First-principles data

With LAK, we obtain for fluorite hafnium(IV) oxide a Voigt–Reuss–Hill shear modulus of 119.3 GPa, a Hill-averaged Young's modulus of 311.5 GPa, a C11 of 604.9 GPa, a C12 of 97.99 GPa and a C44 of 68.16 GPa. In experiments on HfO2 (P21/c), the shear modulus is 109.2 GPa (powder, sonic resonance at room temperature). In experiments on HfO2 (phase not stated), the Young's modulus is 220 GPa.

Calculations on AuCu3-type ScIn3 (Pm-3m, cubic) with PW91 yield a Voigt–Reuss–Hill shear modulus of 20.84 GPa, a Hill-averaged Young's modulus of 55.59 GPa, a C11 of 85.77 GPa, a C12 of 40.62 GPa, a C44 of 19.76 GPa and a Poisson's ratio (Voigt–Reuss–Hill average) of 0.334.

With MACE-MPA-0+D3(BJ) (machine-learned potential), we obtain for PbBi2ZrO6 (R3, rhombohedral) a Voigt–Reuss–Hill shear modulus of 17.97 GPa, a Hill-averaged Young's modulus of 49.93 GPa, a C11 of 142.4 GPa, a C12 of 117.7 GPa, a C13 of 50.30 GPa and a C33 of 65.85 GPa.

Calculations on Cd4Zn4S7Se (P3m1, trigonal) with PET-OMat-S (machine-learned potential) yield a Voigt–Reuss–Hill shear modulus of 22.35 GPa, a Hill-averaged Young's modulus of 59.33 GPa, a C11 of 84.93 GPa, a C12 of 43.23 GPa, a C13 of 37.99 GPa and a C33 of 109.5 GPa.

Calculations on trigonal elemental selenium with r²SCAN+D3(BJ) yield a Voigt–Reuss–Hill shear modulus of 10.91 GPa, a Hill-averaged Young's modulus of 27.54 GPa, a relative energy vs. the P3221 polymorph of -0.01 meV atom⁻¹ and a Poisson's ratio (Voigt–Reuss–Hill average) of 0.263. As measured, it has a shear modulus of 6.6 GPa (trigonal gray, polycrystal), a Young's modulus of 23.4 GPa (hexagonal, isotropic average from single-crystal elastic constants, ultrasonics) and a Poisson's ratio of 0.27 (from measured elastic constants, ultrasonic).

With MACE-MPA-0 (machine-learned potential), we obtain for diamond cubic elemental silicon a Voigt–Reuss–Hill shear modulus of 49.18 GPa, a Hill-averaged Young's modulus of 124.0 GPa, a C11 of 127.3 GPa, a C12 of 65.86 GPa, a C44 of 67.40 GPa and a Poisson's ratio (Voigt–Reuss–Hill average) of 0.261. Measurements on Si (Fd-3m) find a shear modulus of 65 GPa (single crystal, approximate), a Young's modulus of 160 GPa (roughly), a C11 of 167.4 GPa (diamond structure, elastic wave velocity), a C12 of 63.9 GPa (diamond, 300 K), a C44 of 79.6 GPa (cubic, single crystal, 298 K) and a Poisson's ratio of 0.28 (cubic).

With r²SCAN+rVV10, we obtain for PbS (P63/mmc) (started as NiAs type) a Voigt–Reuss–Hill shear modulus of 27.63 GPa, a Hill-averaged Young's modulus of 71.67 GPa, a ΔE relative to the B1 phase of 68.31 meV atom⁻¹, a Poisson's ratio (Voigt–Reuss–Hill average) of 0.297, a longitudinal acoustic velocity (polycrystalline average) of 3.579 km/s and an aggregate shear-wave velocity VS of 1.923 km/s. In experiments on PbS (Fm-3m), the Poisson's ratio is 0.28 (300 K, ultrasonic pulse-echo), the longitudinal speed of sound is 3.45 km/s (300 K, ultrasonic pulse-echo) and the transverse speed of sound is 1900 m/s (300 K, ultrasonic pulse-echo). In experiments on PbS (galena, Fm-3m), the shear modulus is 32.6 GPa and the Young's modulus is 71.5 GPa.

Calculations on boron nitride (BN) (P-6m2, hexagonal) (P-6m2 symmetry prior to optimization) with GFN1-xTB (tight binding) yield a Voigt–Reuss–Hill shear modulus of 78.58 GPa, a Hill-averaged Young's modulus of 195.0 GPa, a C11 of 837.3 GPa, a C12 of 238.7 GPa and a C13 of 0.91 GPa. Experimentally, BN (cubic, F-43m) has a shear modulus of 409 GPa. Experimentally, BN (phase not stated) has a Young's modulus of 82.7 GPa (ceramic, 294 K, 0 to 5% porosity).

Calculations on PtCoPd (I4mm, tetragonal) with EAM (force field) yield a Voigt–Reuss–Hill shear modulus of 69.51 GPa, a Hill-averaged Young's modulus of 190.0 GPa, a C11 of 352.2 GPa, a C12 of 164.2 GPa, a C13 of 208.9 GPa and a C33 of 276.3 GPa.

With PBEsol, we obtain for beta-brass (CuZn) (Pm-3m, cubic) (remark: doubtful) a Voigt–Reuss–Hill shear modulus of 38.23 GPa, a Hill-averaged Young's modulus of 104.9 GPa, a C11 of 145.4 GPa and a Poisson's ratio (Voigt–Reuss–Hill average) of 0.372. When CuZn (Pm-3m) is measured, the shear modulus is 36.9 GPa (298 K, Hill average of single-crystal elastic constants, ultrasonic), the C11 is 129.1 GPa (experiment) and the Poisson's ratio is 0.356 (298 K, adiabatic, Hill average of single-crystal elastic constants, ultrasonic). When CuZn (bcc) is measured, the Young's modulus is 98.067 GPa (polycrystal).

With PBEsol, we obtain for YScInN3 (P3m1, trigonal) a Voigt–Reuss–Hill shear modulus of 106.0 GPa, a Hill-averaged Young's modulus of 267.0 GPa, a C11 of 355.2 GPa, a C12 of 112.6 GPa and a C13 of 97.65 GPa.

Calculations on B2 TiOs (Pm-3m) with PET-OMat-S (machine-learned potential) yield a Voigt–Reuss–Hill shear modulus of 132.7 GPa, a Hill-averaged Young's modulus of 336.7 GPa, a C11 of 441.6 GPa, a C12 of 143.2 GPa, a C44 of 122.7 GPa and a Poisson's ratio (Voigt–Reuss–Hill average) of 0.269.

Calculations on FeNi2TeO6 (R3, rhombohedral) with PET-OMat-S (machine-learned potential) (remark: not the ground state) yield a Voigt–Reuss–Hill shear modulus of 72.42 GPa, a Hill-averaged Young's modulus of 187.3 GPa, a C11 of 261.1 GPa, a C12 of 122.2 GPa, a C13 of 92.01 GPa and a C33 of 232.5 GPa.

Calculations on CuAu-I ordered InGaAs2 (P-4m2) with PET-OMAD-S+D3(BJ) (machine-learned potential) yield a Voigt–Reuss–Hill shear modulus of 28.62 GPa, a Hill-averaged Young's modulus of 74.57 GPa, a C11 of 108.4 GPa, a C12 of 28.72 GPa, a C13 of 50.74 GPa and a C33 of 89.94 GPa.

With PBEsol, we obtain for ordered ZnSe0.25Te0.75 (Pmm2, orthorhombic) a Voigt–Reuss–Hill shear modulus of 24.85 GPa, a Hill-averaged Young's modulus of 64.52 GPa, a Poisson's ratio (Voigt–Reuss–Hill average) of 0.298, a longitudinal acoustic velocity (polycrystalline average) of 3.907 km/s and an aggregate shear-wave velocity VS of 2.094 km/s.

With PBEsol, we obtain for Ba2ZrSnO6 (Fm-3m, cubic) a Voigt–Reuss–Hill shear modulus of 94.91 GPa, a Hill-averaged Young's modulus of 237.5 GPa, a C11 of 299.4 GPa, a C12 of 88.98 GPa and a C44 of 88.61 GPa.

Calculations on Ta3S4 (P63/m) with SevenNet-l3i5 (machine-learned potential) yield a Voigt–Reuss–Hill shear modulus of 49.08 GPa, a Hill-averaged Young's modulus of 125.0 GPa, a C11 of 139.7 GPa, a C12 of 45.03 GPa, a C13 of 73.51 GPa and a C33 of 186.3 GPa.

Calculations on chromium(III) tantalate (CrTaO4) (Cmmm, orthorhombic) with MACE-MPA-0 (machine-learned potential) yield a Voigt–Reuss–Hill shear modulus of 100.0 GPa, a Hill-averaged Young's modulus of 258.1 GPa, a Poisson's ratio (Voigt–Reuss–Hill average) of 0.290, a longitudinal acoustic velocity (polycrystalline average) of 6.806 km/s, an aggregate shear-wave velocity VS of 3.704 km/s and a Debye temperature from elastic constants of 548.7 K. When CrTaO4 (alloy, P42/mnm) is measured, the shear modulus is 107 GPa and the Young's modulus is 268 GPa.

With r2SCAN, we obtain for ScN (P63mc) (on the lattice of InN) a Voigt–Reuss–Hill shear modulus of 55.18 GPa, a Hill-averaged Young's modulus of 141.0 GPa, a C11 of 193.6 GPa, a C12 of 82.11 GPa and a C13 of 70.61 GPa.

With PET-MAD-S 1.6 (machine-learned potential), we obtain for AgCu2Sb (P3m1, trigonal) a Voigt–Reuss–Hill shear modulus of 11.90 GPa, a Hill-averaged Young's modulus of 34.08 GPa, a C11 of 116.7 GPa, a C12 of 93.27 GPa, a C13 of 61.80 GPa and a C33 of 96.55 GPa.

With rigid-ion Morse (force field), we obtain for ordered Sn0.5Si0.5O2 (F-43m, cubic) a Voigt–Reuss–Hill shear modulus of 23.36 GPa, a Hill-averaged Young's modulus of 64.89 GPa, a C11 of 113.3 GPa, a C12 of 89.58 GPa, a C44 of 36.68 GPa and a Poisson's ratio (Voigt–Reuss–Hill average) of 0.389.

With SevenNet-l3i5 (machine-learned potential), we obtain for ScSiGeNbO8 (I-4m2, tetragonal) a Voigt–Reuss–Hill shear modulus of 85.12 GPa, a Hill-averaged Young's modulus of 224.9 GPa, a C11 of 348.5 GPa, a C12 of 98.34 GPa, a C13 of 145.7 GPa and a C33 of 429.4 GPa.

With MACE-MPA-0 (machine-learned potential), we obtain for CoAl5 (P4/mmm) a Voigt–Reuss–Hill shear modulus of 37.80 GPa, a Hill-averaged Young's modulus of 100.5 GPa, a C11 of 162.4 GPa, a C12 of 70.81 GPa, a C13 of 74.30 GPa and a C33 of 128.0 GPa.

Calculations on Ga3AlP3Sb (Pmm2) (on the lattice of Ga3AlAs3Sb) with LDA yield a Voigt–Reuss–Hill shear modulus of 42.47 GPa and a Hill-averaged Young's modulus of 100.4 GPa.